First-principles data

Compound & Symmetry & Method & Result & lab value \\
\hline
NaMnSb & P4/nmm & DFT-PBE & site magnetic moment (max.) 3.73 μ_B; volume magnetization μ$_{0M}$ 0.00 T; energy by which FM order is favored over the best competing order -337 meV per magnetic atom & ordered moment = 4.08 μB (powder, for Mn, 24 K, neutron diffraction) \\
KNi4Be2As2 & P4/mmm & DFT-r2SCAN & volume 14.7 Å³ per atom & - \\